With DFT (r2SCAN), we obtain for the CaMgSi₂P₄(100) surface [I4̄] (9.5 Å thin film) a theoretical minimum direct band gap of 0.907 eV.

With DFT (PBEsol), we obtain for the SrSbS₂I(010) surface [P2₁/m] (15.7 Å thin film) a theoretical minimum direct band gap of 1.865 eV.

Calculations on the CdAlSbSe(112̄0) surface [R3m] (15.2 Å thin film) with HSE12s yield a theoretical minimum direct band gap of 1.718 eV.

With hybrid DFT (HSE06), we obtain for the RbAgO₂(100) surface [Cmcm] (9.3 Å thin film) a theoretical minimum direct band gap of 2.798 eV.

Calculations on RbK₂H₂F [I4/mmm] with hybrid DFT (HSE06) yield a theoretical minimum direct band gap of 4.967 eV.

With hybrid DFT (HSE06), we obtain for the Rb₂NaP(101̄0) surface [P6₃/mmc] (9.1 Å thin film) a theoretical minimum direct band gap of 0.346 eV.

Calculations on the In₃Al₂N₂P₃(112̄0) surface [R3m] (3.8 Å thin film) with HSE12 yield a theoretical minimum direct band gap of 3.109 eV.

Calculations on the HfAuN(101̄1) surface [R3̄m] (12.1 Å thin film) with MGGAC (remark: doubtful: the cells may differ in a second way, such as a distortion that only some of them made, so their differences needn't come from the stated change) yield a theoretical minimum direct band gap of 0.433 eV.

With hybrid DFT (HSE06), we obtain for the (100) surface of Cs2UO4 [I4/mmm] (8.7 Å film) a theoretical minimum direct band gap of 3.439 eV.

Calculations on ordered Mg₀.₅Hg₀.₅S [Cm] with SCAN yield a theoretical minimum direct band gap of 1.385 eV.

With DFT (PBEsol), we obtain for the (001) surface of CsAgCl2 [P4/nmm] (9.7 Å film) a theoretical minimum direct band gap of 2.659 eV.

Calculations on the Na₂CdTiO₄(100) surface [I4̄] (7.6 Å thin film) with GW (G0W0@r2SCAN) yield a theoretical minimum direct band gap of 4.682 eV.

With WC, we obtain for the NaAg₂TlSe₂(112̄0) surface [P3̄m1] (4.5 Å thin film) a theoretical minimum direct band gap of 1.355 eV.

Calculations on the RbAuCdS₂(001) surface [Pcca] (3.5 Å thin film) with hybrid DFT (HSE06) yield a theoretical minimum direct band gap of 2.617 eV.

Calculations on SrZn2P2 [I4/mmm] with hybrid DFT (HSE06) yield a theoretical minimum direct band gap of 1.361 eV and a harmonic average of the effective mass of holes over crystal directions of 0.311 m_e. In the lab, SrZn2P2 (P-3m1) shows a smallest direct gap of 1.89 eV (powder, diffuse reflectance).

Calculations on the (110) surface of Rb2PdF3Br [Amm2] (7.2 Å film) with hybrid DFT (HSE06) (remark: doubtful: the cells may differ in a second way, such as a distortion that only some of them made, so their differences needn't come from the stated change) yield a theoretical minimum direct band gap of 3.734 eV.